formula, space group, system, theory, remark, result, lab value
Mn3P, Cmcm, -, DFT (PBEsol), -, calculated band gap 0.00 eV, "Mn3P (I-4): band gap 0 eV (a metal, no gap)"
Nb6WPd, I4/mmm, -, AM05, -, volume 16.9 Å³ per atom, -
KNaMnH6, F-43m, -, rSCAN, -, mean electron effective mass 1.93 electron masses, -
C14H10As4, P-1, -, rVV10, -, volume 12.3 Å³ per atom, -
Sc4ZnAuAg6, I4mm, -, r2SCAN meta-GGA, -, density 8.239 g/cm³; mean distance to the nearest neighbour 2.860 Å; lattice constant a 4.968 Å; lattice constant c 17.79 Å; mean distance from the Zn site to its 10 nearest neighbours 2.897 Å, -
C14H4S12, P21, -, r²SCAN+D3(BJ), -, volume 15.8 Å³ per atom, "volume 16.21 Å³/atom (210 K, diffraction)"
CoPd7, Fm-3m, on the lattice of CoFe7, DFT (PBEsol), -, net magnetic moment 0.34 μB per atom, -
Pt2PdFe9, P4/mmm, -, DFT (PBEsol), -, net magnetic moment 2.07 μB per atom, -
InGa6N5As2, R3m, -, MACE-MPA-0 (machine-learned potential), -, lowest optical phonon at the zone centre (negative if imaginary) 13.58 cm⁻¹, -
Mg2Zn3S5, I-4m2, on the lattice of Mg2Cd3S5, HSE06 hybrid DFT, -, mean distance to the nearest neighbour 2.494 Å; mean distance from the Zn site to its 4 nearest neighbours 2.479 Å, -
ZnBr3, C2, on the lattice of CdBr3, TASK, -, calculated band gap 2.99 eV, -
IrRh6In, P4/mmm, +3% uniaxial strain along [001], DFT (PBEsol), -, reflectance at 589 nm 76.64 %; refractive index at 589 nm 2.443; refractive index at 193 nm 0.954; extinction coefficient at 193 nm 1.855, -
SnSi5N8, Pm, +4.5% shear strain between [010] and [001], DD-RSH-CAM, -, reflectance at 589 nm 10.33 %; refractive index at 589 nm 1.947; extinction coefficient at 589 nm 0.000; refractive index at 193 nm 2.345; extinction coefficient at 193 nm 0.147, -
Sr2Bi2O7, C2/m, -, SevenNet-0 (machine-learned potential), -, bulk modulus 55 GPa, -
BaVAs2O8, C2/m, at 15 GPa, PET-OMat-S (machine-learned potential), -, volume 12.4 Å³ per atom, BaVAs2O8 (P21/c) at ambient pressure: volume 13.99 Å³/atom (diffraction)
AlGaN2, P3m1, "+2.4% uniaxial strain along [0001], other dimensions held", SCAN, -, calculated smallest direct gap 3.038 eV, -
Fe5PtPdNi3, P4mm, -, N12, -, formation energy -0.01 eV per atom, -
BaRu2Ga5, Immm, -, r2SCAN meta-GGA, -, lattice constant a 4.296 Å; lattice constant b 7.120 Å; lattice constant c 10.97 Å; density 6.812 g/cm³; mean distance to the nearest neighbour 2.571 Å; shortest distance from Ga to its first shell of neighbours 2.355 Å, -
Ta6W, C2/m, +1.5% biaxial strain in the (010) plane, SevenNet-l3i5 (machine-learned potential), -, "energy relative to the unstrained cell 4.135 meV/atom; mean in-plane stress, positive in tension 2.408 GPa", -
ScRuZn5, P4/mmm, +1.2% biaxial strain in the (001) plane, MACE-MPA-0 (machine-learned potential), doubtful: it relaxed to a cell whose proportions differ from the given one's by over 8%, volume 17.4 Å³ per atom, -
SC16 GaAs, Pa-3, -, PET-OMat-S (machine-learned potential), -, bulk modulus 56 GPa, "GaAs (zincblende, F-43m): bulk modulus 75.3 GPa"
SnGa4O7, Pc, -, MACE-MPA-0+D3(BJ) (machine-learned potential), -, formation energy -1.85 eV per atom, -
Rh2ZnPdBi8, I4/mmm, -, HSE06 hybrid DFT, -, density of states within about 0.4 eV of the Fermi level 0.290 states/eV per atom, -
Fe3Co4Si, I4/mmm, -, DFT (PBEsol), -, net magnetic moment 1.71 μB per atom, -